First-principles data

Compound, Symmetry, Case, Theory, Volume [Å³/atom], experimental value
GaPGeS, P3m1, -, r2SCAN+D3(BJ), 21.8, -
K2TiRuO6, Fm-3m, -, WC, 11.6, -
CaLaRh2, P4/mmm, -, OFR2, 21.0, -
Ta4WV, P4/mmm, -, DFT-HSE06, 16.9, -
BaMgBiF, P4/nmm, under biaxial strain of +2% in the (001) plane, PET-MAD-S 1.6 (machine-learned potential), 27.4, -
MgHfAuZn, F-43m, -, PET-OMat-S (machine-learned potential), 18.1, -
Ca4Pd4ZnHg, C2/m, -, DFT-HSE06, 22.4, -
Cu2HgGeS2Se2, Fmm2, -, PET-OMAD-S (machine-learned potential), 21.0, -
YBi3O4Se2, Amm2, -, DFT-HSE06, 18.2, -
MgAgZn2, I4/mmm, -, DFT-PBEsol, 15.7, -
GaP, P-6m2, -, DFT-PBEsol, 17.0, GaP (F-43m): volume = 20.24 Å³/atom (diffraction)
PF3, Ama2, -, HSE06+D3(BJ), 18.5, -
GaAlNP, R3m, under biaxial strain of -1% in the (0001) plane, DFT-PBEsol, 15.2, -
CuAl, P6/mmm, -, DFT-r2SCAN, 14.9, CuAl (C2/m): volume = 14.03 Å³/atom (diffraction)
SrCaZrPbO6, R3, -1.6% [1-100] uniaxial strain, DFT-PBEsol, 13.9, -
Li6YLuP4, C2/m, -, DFT-r2SCAN, 15.8, -
Cs2H2STe, Pm, -, DFT-HSE06, 37.3, -
CaAuZn3, I4mm, -, DFT-HSE06, 19.9, -
V5Pb, Cmmm, -, DFT-HSE06, 14.6, -
Cs2Al2P2S, C2/m, under biaxial strain of +2% in the (001) plane, DFT-HSE06, 28.8, -
TiSnS3Se, Pm, pressurized to 2 GPa, HSE06+D3(BJ), 19.9, -
Ta2ZnAl, Amm2, under biaxial strain of +1% in the (001) plane, r2SCAN+SOC, 16.4, -
SrCu2Al3, P6/mmm, -, DFT (LDA), 17.0, -
Mg2HgZn5Se8, P3m1, -, PET-OMat-S+D3(BJ) (machine-learned potential), 24.2, -